First-principles data

According to HSE06, PbLu₃C [Pm3̄m] (lattice parameters set to Lu₃SnC values) has a density of states N(E) averaged over approximately E_F ± 0.2 eV of 0.343 states/eV per atom. Experiment gives YS (Fm-3m) a longitudinal speed of sound of 5.79 km/s (from the elastic constants, on a single crystal). Experiment gives unstrained YS (Fm-3m) a C44 of 30 GPa and a Debye temperature of 358 K (single crystal, calorimetric, low-temperature specific heat). Experiment gives unstrained YS (NaCl type, Fm-3m) a Poisson's ratio of 0.284 (polycrystal) and a transverse speed of sound of 3181 m/s, or 3.181 km/s (polycrystal). At the r2SCAN level, YS [Fm3̄m] (lattice parameters set to LaS values) shows a C44 of 19.08 GPa, a Voigt-Reuss-Hill Poisson ratio ν_VRH of 0.233, a longitudinal sound velocity v_l (polycrystalline) of 4.257 km/s, a v_t (polycrystal) of 2.512 km/s and a Debye temperature (elastic) of 281.4 K. At the HSE06 level, Rb2NaNF6 [Fm-3m] shows a calculated lowest direct bandgap of 4.342 eV and a direction-averaged hole mass m_h (harmonic mean) of 6.296 m0. At the PBEsol level, NiZr₂HfSi₄ [Pm] shows a V/N of 16.1 Å³/atom. At the Hartree-Fock level, NiGeO3 [R-3] (R-3 order with 62% unlike pairs) (remark: not the ground state) shows a magnetic moment of 0.40 μB per atom. According to r2SCAN, Cu₂Gd [Imma] (under biaxial strain of -1.5% in the (001) plane) has a V/N of 17.7 Å³/atom. At the LDA level, ScGe₃O₆H₃ [R3m] (remark: doubtful: it includes the strain energy of another functional's geometry) shows a heat of formation of -1.58 eV/atom. Measurements on unstrained TiO2 (Pbca) find a volume of 10.72 Å³/atom (diffraction). According to GFN1-xTB (tight binding), brookite TiO₂ [Pbca] (under biaxial strain of -1.5% in the (001) plane) has a V/N of 9.4 Å³/atom. At the PBEsol level, Sc6CoNi [Pmmm] (+2.4% uniaxial strain along [010]) shows a magnetic moment of 0.08 μB per atom. According to PET-OMat-S (machine-learned potential), PbFCl-type ZrOS has a bulk modulus B_0 of 161 GPa. According to r2SCAN, CsRbK2Ca4As4 [I4mm] has a V/N of 34.9 Å³/atom. At the PET-MAD-S 1.6 (machine-learned potential) level, AuAgCo₄Zr₆ [I4/mmm] shows a V/N of 17.2 Å³/atom. According to PET-OMat-S (machine-learned potential), Zn₃HgMg₃S₇ [R3m] has a heat of formation of -0.96 eV/atom. At the HISS level, BiInAu₂Ni [P3m1] (lattice parameters set to PdAu₂InBi values) shows a calculated band-gap energy of 0.00 eV. According to MACE-MPA-0 (machine-learned potential), CuPtW₆ [P4/mmm] has a minimum optical phonon frequency ω_min at the Γ point (imaginary modes negative) of 61.42 cm⁻¹. At the PBEsol level, KLiNb2S6 [R3] (+1% biaxial strain in the (10-10) plane) shows a V/N of 25.5 Å³/atom.